{"compound": "Al3PAsSb", "space_group": "C222, no. 21", "system": "on the lattice of Ga3PAsSb", "method": "mBJ", "computed band gap Eg [eV]": 1.56}
{"compound": "Pb6CdTe7", "space_group": "I4/mmm, no. 139", "method": "HSE06", "computed band gap Eg [eV]": 0.89}
{"compound": "ZnCd2Al3Bi3Te3", "space_group": "Cm, no. 8", "method": "r2SCAN", "computed band gap Eg [eV]": 0.50}
{"compound": "SrCa2PbTeSe3", "space_group": "Pm, no. 6", "method": "evGW@r2SCAN", "computed band gap Eg [eV]": 3.33}
{"compound": "Zr3Ag2PdAl3", "space_group": "P-62m", "system": "on the lattice of Zr3Rh2PdAl3", "method": "BLYP", "computed band gap Eg [eV]": 0.00}
{"compound": "ordered Mg0.25Zn0.75O", "space_group": "P-43m, no. 215", "method": "MN15", "computed band gap Eg [eV]": 4.78, "expt.": "Mg0.25Zn0.75O (alloy, P63mc): band gap = 3.83 eV (film, optical absorption)"}
{"compound": "BaCuAl2", "space_group": "R-3m", "system": "on the lattice of BaPtAl2", "method": "MS2", "computed band gap Eg [eV]": 0.00}
{"compound": "Mg2La2CuAgP4", "space_group": "Cm, no. 8", "method": "HSE06", "computed band gap Eg [eV]": 1.15}
{"compound": "Tl2PbI2Cl2", "space_group": "Cm, no. 8", "method": "AM05", "computed band gap Eg [eV]": 2.39}
{"compound": "wurtzite zinc monosulfide", "system": "-1.6% uniaxial strain along [11-20]", "method": "mTASK", "computed band gap Eg [eV]": 4.17, "expt.": "unstrained ZnS (2H, P63mc): band gap = 3.91 eV (2 K, gap at Gamma)"}
{"compound": "PtPd", "space_group": "I41/amd", "method": "SOGGA", "computed band gap Eg [eV]": 0.00}
{"compound": "ordered GaTe0.5S0.5", "space_group": "R3m, no. 160", "system": "at 4 GPa", "method": "HSE06+D3(BJ)", "computed band gap Eg [eV]": 1.17}
{"compound": "BaAu2P4", "space_group": "Fddd, no. 70", "system": "-1% biaxial strain in the (010) plane", "method": "HSE06", "computed band gap Eg [eV]": 0.67}
{"compound": "InAl4AsSb4", "space_group": "R3m, no. 160", "system": "on the lattice of InGa4AsSb4", "method": "BEEF-vdW", "computed band gap Eg [eV]": 0.00}
{"compound": "AgCdAsS4", "space_group": "I-4, no. 82", "method": "evGW0@r2SCAN", "computed band gap Eg [eV]": 2.76}
{"compound": "GaAlPSb", "space_group": "P222_1, no. 17", "method": "DD-r2SCANH", "computed band gap Eg [eV]": 1.17}